Computed values

* Ir3InAl2 in P4/mmm: hybrid DFT (HSE06) volume 14.4 Å³ per atom
* AgCu5 in No. 123, -0.75% [110] uniaxial strain: EAM (force field) volume 12.8 Å³ per atom
* BaF2MgS in No. 99: AM05 volume 18.6 Å³ per atom
* anatase O2Ti in No. 141, (100) plane strained biaxially by +1%: PET-MAD-S 1.6 (machine-learned potential) volume 11.5 Å³ per atom; vs experimental value: unstrained O2Ti (I41/amd): volume = 11.37 Å³/atom (298 K, diffraction)
* Ga2Al3N5 in Imm2, at 20 GPa: PET-OMat-S (machine-learned potential) volume 10.1 Å³ per atom
* KRb2Sc3Te6 in No. 8: PET-OMat-S (machine-learned potential) volume 34.3 Å³ per atom
* AuInNi in No. 74: DFT (r2SCAN) volume 18.3 Å³ per atom
* AuCu2InSn2 in No. 115: HISS+SOC volume 20.0 Å³ per atom
* CLa4S2Se in No. 10: PET-MAD-S 1.6 (machine-learned potential) volume 25.2 Å³ per atom
* Mo2Te6Ti in No. 148: BEEF-vdW volume 27.5 Å³ per atom
* Al2Zr in No. 191: vdW-DF-cx volume 18.0 Å³ per atom
* Hf2KN3 in No. 164: DFT (LDA) volume 13.3 Å³ per atom
* AlHf2 in No. 140: DFT (LDA) volume 19.2 Å³ per atom
* HgKSb in No. 194: rVV10 volume 34.7 Å³ per atom
* BaGaIrSr in No. 160: vdW-DF3-opt1 volume 33.1 Å³ per atom
* B7N4P3 in No. 119, pressure: 4.5 GPa: DFT (PBEsol) volume 7.9 Å³ per atom
* AgAlSiTe4 in No. 82: SG4 volume 29.2 Å³ per atom
* H2K2Pd in No. 139: MACE-MPA-0 (machine-learned potential) volume 21.4 Å³ per atom
* ordered Cs0.5Rb0.5LuO2 in No. 187: MACE-MPA-0 (machine-learned potential) volume 17.2 Å³ per atom
* Ag2CoInPd in No. 156: hybrid DFT (HSE06) volume 18.7 Å³ per atom
* Na2Pd3Se4 in Fmmm: hybrid DFT (HSE06) volume 23.3 Å³ per atom
* Ge2Mo3SiTi3 in No. 189, -2% [0001] uniaxial strain: PET-MAD-S 1.6 (machine-learned potential) volume 15.3 Å³ per atom
* Al4P3ScSe3 in No. 25: SCAN+rVV10 volume 23.5 Å³ per atom
* Cd4Zn3S5Te2 in R3m, +1% biaxial strain in the (0001) plane: Stillinger-Weber (force field) volume 25.0 Å³ per atom